| formula | symmetry | system | theory | remark | result | experiment |
|---|---|---|---|---|---|---|
| VTe | Cmcm | -1% biaxial strain in the (001) plane | DFT-PBEsol | - | net magnetic moment 0.00 μB/atom | - |
| Ba3CaHf2Se8 | P-3m1 | - | TPSS | doubtful: it includes the strain energy of another functional's geometry | formation energy -1.68 eV/atom | - |
| As2Ga3InSb2 | R3m | at 8 GPa | DFT-PBEsol | - | bulk modulus 91 GPa | - |
| C5H10N2O5 | C2/c | at 1.5 GPa | rVV10 | - | volume 8.1 Å³/atom | C5H10N2O5 (C2/c) at ambient pressure: volume = 8.90 Å³/atom (150 K, diffraction) |
| LiYTi2O6 | R3 | -0.5% uniaxial strain along [11-20] | DFT-HSE06 | - | mean electron effective mass 2.43 m_e | - |
| FePd4Pt4 | I4/mmm | - | EAM (force field) | - | volume 14.4 Å³/atom | - |
| FePdRh6 | Pmm2 | - | DFT-r2SCAN | not the ground state | density of states within about 0.2 eV of the Fermi level 1.337 states/eV per atom; spin polarisation near the Fermi level 12.97 %; largest spin moment on one atom 3.332 μB | - |
| Al4GaMn5 | P4/mmm | - | DFT (LDA) | - | net magnetic moment 0.97 μB/atom | - |
| Au7Ni2 | P-31m | -1.5% uniaxial strain along [1-100] | DFT-HSE06 | - | volume 16.1 Å³/atom | - |
| B19 MoPt | - | +0.5% uniaxial strain along [100] | DFT-PBEsol | - | density of states within about 0.2 eV of the Fermi level 0.739 states/eV per atom; mean Fermi velocity 3.741 10⁵ m/s; energy relative to the unstrained cell 0.589 meV/atom; uniaxial stress, positive in tension 2.541 GPa | - |
| F8TaTl | Amm2 | - | GW (G₀W₀@r²SCAN) | - | computed band gap 3.97 eV | - |
| Ag2Cs3I | P4/mmm | +3% uniaxial strain along [100] | DFT-PBEsol | - | volume 43.1 Å³/atom | - |
| NPbPt | P4_2/mmc | - | HSE12s | - | computed band gap 0.00 eV | - |
| AsGa2In3Sb4 | Imm2 | - | PET-MAD-S 1.6 (machine-learned potential) | - | volume 31.1 Å³/atom | - |
| NiTa5 | P4/mmm | - | PET-OMat-S (machine-learned potential) | - | formation energy -0.04 eV/atom | - |
| C2Hf3S2Ti | P-3m1 | - | PET-OMAD-S (machine-learned potential) | - | volume 13.9 Å³/atom | - |
| Bi2CoFeO8 | Cmmm | +0.75% biaxial strain in the (100) plane | DFT-PBEsol | - | density of states within about 0.4 eV of the Fermi level 0.473 states/eV per atom; spin polarisation near the Fermi level -48.47 %; largest spin moment on one atom 2.000 μB; energy relative to the unstrained cell 0.972 meV/atom; mean in-plane stress, positive in tension 2.361 GPa | - |
| IrPrSi | P4/nmm | - | DFT-r2SCAN | - | net magnetic moment 0.81 μB/atom | - |
| Ga7N2P5 | I-4m2 | +2.25% uniaxial strain along [001], other dimensions held | DFT-r2SCAN | - | hole mass (harmonic mean over directions) 0.206 m_e; energy relative to the unstrained cell 4.347 meV/atom; uniaxial stress, positive in tension 3.515 GPa | - |
| ScTi4In5 | P4/mmm | - | PET-OMat-S (machine-learned potential) | - | shear modulus (Hill average) 47.21 GPa; Young's modulus (Hill average) 119.5 GPa; elastic constant C11 134.2 GPa; elastic constant C12 54.66 GPa; elastic constant C13 65.20 GPa; elastic constant C33 125.7 GPa | - |
| Ir2NiOsTa2Zn2 | P-4m2 | - | PET-OMat-S (machine-learned potential) | doubtful: it relaxed to a cell whose proportions differ from the given one's by over 8% | lowest optical phonon at the zone centre (negative if imaginary) 67.23 cm⁻¹ | - |
| Ag5Si | P-62m | - | DFT-HSE06 | - | computed band gap 0.00 eV | - |
| MgN2O8Sn | C2/m | - | DD-PBE0 | - | computed band gap 5.12 eV | - |
| γ-TeO2 | P212121 | +2.25% shear strain between [010] and [100] | GLLB-SC | - | hole mass (harmonic mean over directions) 3.832 m_e | - |